Relaxed structures from a DFT study of Ga on Sb's site in Sb2S3 (Pnma)

They can include metastable forms and reference structures, such as a clean host or a free molecule. Learned potentials proposed many of the starting structures, and made any amorphous part.

A periodic cell (GaS36Sb23, charge -2), relaxed in DD-RSH-CAM:
60
Lattice="0 0 -11.2231 0 -11.4668 0 -11.522 0 0" pbc="T T T"
Ga -0.003 -10.514 -11.021
Sb -9.694 -7.021 -10.627
Sb -1.839 -7.013 -10.614
Sb -5.758 -6.84 -10.331
S -9.598 -1.413 -10.119
S -5.782 -1.447 -10.148
S -1.965 -1.4 -10.118
S -9.528 -9.118 -9.414
S -5.763 -9.097 -9.437
S -1.982 -9.127 -9.431
Sb -7.694 -2.556 -8.915
Sb -3.865 -2.551 -8.924
Sb -0.021 -2.493 -8.918
S -0.004 -6.248 -8.816
S -3.873 -6.16 -8.722
S -7.636 -6.145 -8.723
S -7.675 -0.579 -7.353
S -3.868 -0.58 -7.353
Sb -11.509 -8.185 -7.268
Sb -7.671 -8.152 -7.278
Sb -3.825 -8.162 -7.259
S -0.009 -0.541 -7.349
S -9.602 -3.437 -6.595
S -5.758 -3.449 -6.551
S -1.917 -3.437 -6.596
S -9.614 -7.134 -5.968
S -1.883 -7.132 -5.963
S -5.737 -7.146 -5.885
Sb -9.612 -1.186 -5.62
Sb -5.772 -1.175 -5.612
Sb -1.934 -1.187 -5.621
Sb -11.511 -4.566 -4.851
Sb -7.658 -4.559 -4.871
Sb -3.844 -4.559 -4.873
S -7.688 -10.02 -4.605
S -3.881 -10.023 -4.603
S -0.024 -10.111 -4.523
S -7.696 -2.309 -3.877
S -3.827 -2.309 -3.877
S 0 -2.301 -3.886
Sb -5.787 -8.968 -3.351
Sb -9.619 -9.073 -3.227
Sb -1.95 -9.066 -3.235
S -9.599 -5.171 -3.106
S -5.752 -5.16 -3.115
S -1.903 -5.169 -3.106
S -9.545 -11.026 -1.752
S -1.989 -11.008 -1.75
S -5.768 -10.929 -1.765
Sb -9.584 -3.173 -1.606
Sb -5.744 -3.164 -1.599
Sb -1.901 -3.171 -1.609
S -7.717 -8.052 -1.05
S -3.82 -8.047 -1.042
S 0.001 -8.072 -0.928
S -11.503 -4.22 -0.316
S -7.657 -4.241 -0.346
S -3.824 -4.239 -0.344
Sb -7.742 -10.292 -0.085
Sb -3.785 -10.283 -0.073

A periodic cell (GaS36Sb23, charge -1, net moment 1 μB), relaxed in DD-RSH-CAM with forces of up to 0.11 eV/Å left:
60
Lattice="0 0 -11.2231 0 -11.4668 0 -11.522 0 0" pbc="T T T"
Sb -9.679 -6.96 -10.596
Sb -1.91 -6.954 -10.558
Sb -5.777 -6.885 -10.382
S -5.786 -1.442 -10.15
S -9.618 -1.41 -10.137
S -1.947 -1.407 -10.134
S -1.86 -9.195 -9.559
S -9.66 -9.157 -9.515
S -5.768 -9.133 -9.444
Sb -7.707 -2.529 -8.916
Sb -3.857 -2.525 -8.909
Sb -0.018 -2.498 -8.908
S -0.027 -6.261 -8.792
S -7.645 -6.205 -8.725
S -3.844 -6.241 -8.73
S -7.685 -0.558 -7.354
S -3.861 -0.557 -7.353
Sb -7.682 -8.211 -7.278
S -0.009 -0.541 -7.345
Sb -11.51 -8.203 -7.231
Sb -3.826 -8.223 -7.21
S -9.603 -3.436 -6.592
S -5.761 -3.442 -6.571
S -1.918 -3.434 -6.598
S -9.602 -7.158 -5.967
S -5.735 -7.212 -5.922
S -1.901 -7.155 -5.939
Sb -9.613 -1.184 -5.625
Sb -5.776 -1.178 -5.621
Sb -1.931 -1.189 -5.618
Sb -11.513 -4.555 -4.854
Sb -7.67 -4.552 -4.864
Sb -3.833 -4.552 -4.861
S -7.71 -10.053 -4.55
S -3.857 -10.054 -4.538
S -0.025 -10.078 -4.532
S -7.687 -2.308 -3.878
S -3.838 -2.303 -3.878
S -0.002 -2.298 -3.884
Sb -5.794 -8.997 -3.286
Sb -1.936 -9.012 -3.252
Sb -9.63 -9.025 -3.244
S -9.597 -5.174 -3.113
S -5.752 -5.173 -3.12
S -1.906 -5.174 -3.111
S -9.679 -10.94 -1.661
S -5.787 -10.95 -1.737
S -1.854 -10.92 -1.656
Sb -9.585 -3.182 -1.602
Sb -5.744 -3.184 -1.594
Sb -1.903 -3.185 -1.6
S -3.836 -8.055 -1.022
S -7.706 -8.047 -1.02
S -11.502 -7.897 -1.042
S -7.661 -4.252 -0.337
S -3.821 -4.254 -0.333
S -11.503 -4.236 -0.316
Ga -0.031 -10.067 -0.067
Sb -7.756 -10.288 -0.038
Sb -3.781 -10.28 -0.015
